Computed values

perovskite-type BLaRh3
functional: r2SCAN
remark: doubtful
density of states within about 0.4 eV of the Fermi level: 0.521 states/eV per atom

Ge2PbSi (space group R3m), (11-20) slab, film thickness 12.7 Å
functional: LDA
work function: 4.75 eV

GaInN2 (space group Pmc2_1), (010) slab, film thickness 17.7 Å
functional: HSE06@PBE
theoretical band gap: 1.28 eV
experiment: In0.5Ga0.5N (alloy, wurtzite, P63mc): band gap = 1.75 eV (film, 295 K, optical absorption)

Bi3I3Pt4Tl2 (space group Cm), two-dimensional crystal, thickness 1 layer
functional: LDA
remark: doubtful
ionization energy: 4.96 eV

HfO8Si2Zr (space group I-4m2), neutral silicon vacancy (V_Si) (site 1 of 2), vs. pure elements, 36 atoms/cell
functional: revPBE
remark: doubtful: it includes the strain energy of another functional's geometry
formation energy: 13.88 eV

γ-AlLiO2, (001) slab, film thickness 9.4 Å
functional: MACE-MPA-0 (machine-learned potential)
surface energy: 1.54 J/m²

CuPt-type AsGa2Sb, neutral antimony vacancy (V_Sb), vs. pure elements, 28 atoms/cell
functional: PBEsol
formation energy: 2.21 eV

3C-AlN
functional: PBE
shear modulus (Hill average): 120.6 GPa
Young's modulus (Hill average): 299.8 GPa
elastic constant C11: 283.1 GPa
elastic constant C12: 149.9 GPa
elastic constant C44: 179.5 GPa
Poisson's ratio (Hill average): 0.243
experiment: AlN (P63mc): shear modulus = 131 GPa (ceramic, average over several tests, plate impact tests), Young's modulus = 310 GPa (ceramic, 99.8% pure), Poisson's ratio = 0.24 (ceramic, substrate material)

CaN2ScTl (space group R3m)
functional: GLLB-SC
theoretical smallest direct gap: 3.559 eV

Li2NbO6Ta (space group R3), lead dopant on a lithium site (Pb_Li) (site 1 of 2), 1 out of 8
functional: PBEsol
net spin moment of the cell: 1 μB
largest spin moment on one atom: 0.204 μB

fcc Ag
functional: PBE
Drude plasma energy (mean over directions): 8.987 eV
resistivity times mean free path, ρλ (mean over directions): 8.675 10⁻¹⁶ Ω m²
density of states within about 0.4 eV of the Fermi level: 0.311 states/eV per atom
experiment: plasma energy = 9.1 eV (Drude model parameter)

CoGeNiSi (space group Pmc2_1)
functional: LDA
density of states within about 0.2 eV of the Fermi level: 0.341 states/eV per atom

WGeSi (space group I4mm), (110) surface, 9.2 Å film
functional: rev-vdW-DF2
density of states within about 0.2 eV of the Fermi level: 0.617 states/eV per atom

MoS2Se2V (space group P-6m2), chlorine dopant on a sulfur site (Cl_S), 1 out of 8
functional: PET-OMat-S (machine-learned potential)
remark: doubtful: it includes the strain energy of another functional's geometry
substitution energy: -0.72 eV

SiTi (space group Cmmm), (010) slab, film thickness 8.4 Å
functional: WC
remark: doubtful: it includes the strain energy of another functional's geometry
surface energy: 1.40 J/m²

HgMgS5Zn3 (space group Cm), neutral sulfur vacancy (V_S) (next to 3 Hg and 1 Zn), 30 atoms/cell
functional: PBEsol
mean outward shift of the defect site's first shell of neighbours: -0.369 Å
largest shift of a host atom: 0.589 Å

Al2N3Y (space group P2_1/m), (100) slab, film thickness 16.7 Å
functional: AM05
remark: doubtful: it includes the strain energy of another functional's geometry
surface energy: 3.16 J/m²

FeMnNi2 (space group I-4m2)
functional: MEAM (force field)
bulk modulus: 167 GPa

BiSbTe3 (space group C2/m)
functional: PET-MAD-S 1.6+D3(BJ) (machine-learned potential)
formation energy: -0.22 eV per atom

IrSiTa (space group Pnma)
functional: PBE
formation energy: -0.80 eV per atom

Hg2MgSeTe2 (space group I-4m2)
functional: PET-OMAD-S (machine-learned potential)
volume: 32.2 Å³ per atom

AlPbZr4 (space group P-6m2), (11-20) slab, film thickness 5.0 Å
functional: PBE
remark: doubtful: it includes the strain energy of another functional's geometry
surface energy: 1.37 J/m²

CoCuNi (space group I4mm), neutral antisite nickel on the cobalt sublattice (Ni_Co), 27 atoms/cell
functional: PBEsol
density of states within about 0.4 eV of the Fermi level: 1.002 states/eV per atom
spin polarisation near the Fermi level: -61.17 %
net spin moment of the cell: 18.33 μB
largest spin moment on one atom: 1.698 μB

diamond (C), (110) slab, H-capped slab of thickness 7.5 Å
functional: r2SCAN
electron affinity: 0.62 eV